First-principles data

formula, symmetry, system, measured, method, remark, result
Zn2PN3, Cmc21, -, -, GLLB-SC, -, hole mass (harmonic mean over directions) 0.894 m_e
Nb2Co3Cu, R-3m, -1% biaxial strain in the (10-10) plane, -, DFT-HSE06, -, theoretical band gap 0.00 eV
NiAuSn8, C222, -3% biaxial strain in the (001) plane, -, DFT-r2SCAN, doubtful, energy relative to the unstrained cell 21.43 meV/atom
MoRu4Al3, P4/mmm, -, -, HISS, -, theoretical band gap 0.00 eV
Zr5Te4, "I4/m, No. 87", -, -, OFR2, -, density of states within about 0.2 eV of the Fermi level 0.624 states/eV per atom
In5P2As3, "I-4m2, No. 119", -0.8% equibiaxial strain in (110), -, PET-OMat-S (machine-learned potential), -, volume 28.1 Å³ per atom
NCl, "P-1, No. 2", -, -, rev-vdW-DF2, doubtful, lattice constant a 3.748 Å; lattice constant b 5.056 Å; lattice constant c 5.249 Å
Li4Pb2S5O, "Cm, No. 8", -, -, DFT-PBEsol, doubtful, hole mass (harmonic mean over directions) 1.383 m_e
Sn2MgO3, Pmn21, +2% biaxial strain in the (001) plane, -, MVS, -, electron effective mass 0.43 electron masses
RbK2Cu3P2, "R-3m, No. 166", "ε_[11-20] = +1.5%, uniaxial", -, DFT-r2SCAN, -, theoretical band gap 1.44 eV
Cd2Hg2Zn4SeS7, Pm, +1.5% shear strain between [010] and [001], -, DFT-r2SCAN, -, mean distance to the nearest neighbour 2.393 Å; shortest distance from Zn to its first shell of neighbours 2.313 Å; longest distance from Zn to its first shell of neighbours 2.492 Å
ZrNiGe, Pnma, +1% uniaxial strain along [100], "ZrNiGe (Pnma): a = 6.553, b = 3.883, c = 7.36 Å (quoted from experiment, on the paper's own axes)", DFT-r2SCAN, -, lattice constant a 6.625 Å; lattice constant b 3.867 Å; lattice constant c 7.316 Å; density 7.887 g/cm³; mean distance to the nearest neighbour 2.521 Å; shortest distance from Ni to its first shell of neighbours 2.403 Å
PtS, Fm-3m, -, "PtS (cooperite, P42/mmc): formation enthalpy -81.6 kJ/mol", DFT-r2SCAN, -, formation energy -0.05 eV per atom
HfTiZr2O2, Cm, -, -, DFT-r2SCAN, -, density of states within about 0.4 eV of the Fermi level 0.329 states/eV per atom; energy relative to the Pm order with 46% unlike pairs -4.112 meV/atom
C18H16Cl2N4O2Se2, "P-1, No. 2", -, -, PBE0, -, theoretical smallest direct gap 3.866 eV
BaPbAsCl, Pmm2, -, -, r2SCAN+rVV10, -, density of states within about 0.2 eV of the Fermi level 0.206 states/eV per atom